Computed values

zincblende Sn$_{0.5}$Ge$_{0.5}$; GGA-PBE; average volume per atom: 30.0 Å^3/atom
Fe$_4$Co$_3$Pt (space group Cmmm, no. 65), uniaxial strain ∥ [010]: -1%; MACE-MPA-0 (machine-learned potential); average volume per atom: 12.3 Å^3/atom
Co (space group Fm-3m), +0.5% uniaxial strain along [111]; GGA-PBE; average volume per atom: 11.0 Å^3/atom [measured: unstrained Co (Fm-3m): volume = 11.17 Å³/atom (diffraction)]
Nd$_2$CuO$_4$ (neodymium copper oxide) (space group I4/mmm, no. 139); GGA-PBEsol; near-Fermi-level density of states (DOS, window half-width ≈ 0.2 eV): 1.633 states/eV per atom; spin polarization P close to the Fermi level: 95.44 %; max. atomic spin moment m$_s$: 2.721 μ_B [measured: ordered moment = 1.3 μB (for Nd, 0.4 K, neutron diffraction)]
cubic strontium dichloride; GGA-PBEsol; static dielectric constant ε$_0$: 7.8 [measured: static permittivity = 9.19 (298 K)]
Ba$_3$Zr$_2$SnO$_9$ (space group P4/mmm, no. 123), under 4 GPa pressure; GGA-PBE; average volume per atom: 14.6 Å^3/atom
TaTiN$_2$ (space group P-6, no. 174); PET-OMat-S (machine-learned potential); lowest zone-centre optic mode frequency (negative when imaginary): 149.7 cm⁻¹
cubic SrVO$_3$ (space group Pm-3m, no. 221), (111)-plane biaxial strain: +1%, cell clamped out of plane; PW91; near-Fermi-level density of states (DOS, window half-width ≈ 0.2 eV): 0.328 states/eV per atom; max. atomic spin moment m$_s$: 0.000 μ_B
ordered Ga$_{0.25}$Al$_{0.75}$P$_{0.25}$Sb$_{0.75}$ (space group Cm, no. 8); GGA-PBEsol; cell length a: 14.01 Å; unit cell dimension b: 4.227 Å; c lattice constant: 7.329 Å; D$_{calc}$: 4.250 g/cm3; average nearest-neighbor distance: 2.519 Å; lattice angle β of the conventional cell: 100.1 degrees
Y$_5$Fe$_2$Co$_3$Ge (space group Cmcm, no. 63); GGA-PBE; cell length a: 4.144 Å; unit cell dimension b: 10.19 Å; c lattice constant: 20.36 Å
FeCo$_2$MnNi$_4$ (space group P-4m2, no. 115); GGA-PBE; magnetization M: 1.40 μB per atom
TiPtSi (space group Pnma, no. 62), biaxial ε$_∥$ = +2.4%, (100) plane; r²SCAN; cell length a: 6.223 Å; unit cell dimension b: 3.888 Å; c lattice constant: 7.526 Å; D$_{calc}$: 9.888 g/cm3; average nearest-neighbor distance: 2.504 Å; shortest center-to-vertex distance in the Ti coordination polyhedron: 2.661 Å [measured: TiPtSi (Pnma): a = 6.335, b = 3.801, c = 7.336 Å (powder XRD, on the paper's own axes)]
ordered W$_{0.5}$Mo$_{0.5}$Te$_2$, 2D sheet, strained +1.2% along both in-plane axes; PBE+rVV10L; theoretical direct band gap: 1.094 eV
YBaCuFeO$_5$ (space group P4mm, no. 99); GGA-PBEsol; formation energy per atom: -2.19 eV atom⁻¹
Ca3Fe4Ga4 (space group I-43m); GGA-PBE; formation energy per atom: -0.24 eV atom⁻¹
Au2MnSiO4 (space group Pc); PBE+U; max. atomic spin moment m$_s$: 4.610 μ_B
NdFeCuSi$_3$ (space group P-6m2, no. 187); GGA-PBE (remark: doubtful: the average over energy may be far from the value at the Fermi level itself, and can even change the other way); near-Fermi-level density of states (DOS, window half-width ≈ 0.2 eV): 1.319 states/eV per atom
HgZnSnS$_4$ (space group I-4, no. 82); PBE+D3; electron effective mass m*: 0.21 m₀
ZrTi3S4Se4 (space group P3m1), on the lattice of ZrSn3S4Se4; GGA-PBEsol (remark: doubtful: the gap is so narrow that the bands may be crossed or inverted); theoretical direct band gap: 0.050 eV
hexagonal cupric selenide, uniaxial strain ∥ [0001]: -1%; GGA-PBEsol; near-Fermi-level density of states (DOS, window half-width ≈ 0.4 eV): 0.337 states/eV per atom; energy relative to the unstrained structure: 0.878 meV/atom; applied uniaxial stress (σ > 0 for tension): -1.336 GPa
LaY$_2$ScO$_6$ (space group P3m1, no. 156); MACE-MPA-0 (machine-learned potential); lowest zone-centre optic mode frequency (negative when imaginary): 61.81 cm⁻¹
B2 ScCu (space group Pm-3m); DFT-LDA; average volume per atom: 15.8 Å^3/atom [measured: volume = 17.26 Å³/atom (diffraction)]
ordered Ti$_{0.5}$Hf$_{0.5}$O$_2$ (space group Cmmm, no. 65), (001)-plane biaxial strain: +1.6%, cell clamped out of plane; GLLB-SC; m$_h$* (harmonic average over directions): 2.643 m₀
NaTiSSe (space group Pmm2, no. 25), biaxial ε$_∥$ = +3%, (001) plane; GGA-PBEsol; near-Fermi-level density of states (DOS, window half-width ≈ 0.2 eV): 0.677 states/eV per atom; spin polarization P close to the Fermi level: 82.51 %; max. atomic spin moment m$_s$: 0.750 μ_B
CoRu (space group P4/mmm, no. 123); GGA-PBEsol; D$_{calc}$: 11.33 g/cm3; average nearest-neighbor distance: 2.547 Å; cell length a: 2.555 Å; c lattice constant: 3.591 Å; Co-site bond length averaged over the 12 nearest neighbours: 2.550 Å
BiVO$_4$ (bismuth orthovanadate) (space group P4/nbm, no. 125), biaxial ε$_∥$ = +2%, (001) plane; MACE-MPA-0 (machine-learned potential); energy relative to the unstrained structure: 4.773 meV/atom; mean in-plane stress (negative in compression): 2.881 GPa
rhombohedral perovskite potassium metaniobate, uniaxial strain ∥ [11-20]: -2.4%; PET-OMAD-S (machine-learned potential); average volume per atom: 12.8 Å^3/atom [measured: unstrained KNbO3 (P4mm): volume = 12.98 Å³/atom (diffraction)]
Ti2ZnSn (space group Pmmm), at 6 GPa; GGA-PBEsol; first-shell Ti bond distance (max.): 2.962 Å; volume change: -4.497 %
ordered WS$_{1.5}$Se$_{0.5}$, 2D sheet, uniaxial Δa/a$_0$ = +1%, with a the shortest lattice vector; GGA-PBE; cell length a: 3.250 Å; unit cell dimension b: 5.557 Å; average nearest-neighbor distance: 2.437 Å; z$_{max}$ − z$_{min}$ of the atomic positions: 3.293 Å; shortest center-to-vertex distance in the Se coordination polyhedron: 2.544 Å; first-shell Se bond distance (max.): 2.549 Å
ordered Si$_{0.5}$Ge$_{0.5}$ (space group Ama2, no. 40), uniaxial strain ∥ [010]: -1%; HSE06@PBE; theoretical electronic band gap: 0.87 eV [measured: Si0.5Ge0.5 (alloy, amorphous): optical gap = 1.43 eV (film, hydrogenated a-Si,Ge:H, about 50 at.% Ge, magnetron sputtered, Tauc plot)]
ideal β-cristobalite germanium oxide (space group Fd-3m, no. 227), (110)-plane biaxial strain: +2%, cell clamped out of plane; rigid-ion Morse (force field); energy relative to the unstrained structure: 13.02 meV/atom; mean in-plane stress (negative in compression): 4.836 GPa
HfZrGe2O8 (space group I-4); GGA-PBE; formation energy per atom: -2.58 eV atom⁻¹